Computed values

With r2SCAN, we obtain for the (10-10) surface of WOs3 (No. 194) a γ_surf of 3.2 J/m^2.
With r2SCAN, we obtain for ZrO2 (zirconium oxide) (No. 189) a cell volume per atom of 10 Å3/atom. When ZrO2 (P21/c) is measured, the volume is 11.72 Å³/atom (diffraction).
With r2SCAN, we obtain for CsV2As2 (I4/mmm) a cell volume per atom of 26 Å3/atom.
Calculations on MgMn2MoO6 (No. 1) with r2SCAN+U yield a net magnetic moment μ of 0.0 μ_B/atom.
With r2SCAN+rVV10, we obtain for Zn3HfPN5 (Pmmn) a net magnetic moment μ of 0.0 μ_B/atom.
Calculations on Ga2IrO6 (No. 18) with r2SCAN yield a calculated E_gap of 0.3 eV.
Calculations on the (112) surface of WCoBe (No. 74) with r2SCAN yield a γ_surf of 3.3 J/m^2.
With r2SCAN+U, we obtain for V3O4 (No. 69) a bulk modulus B_0 of 200 GPa.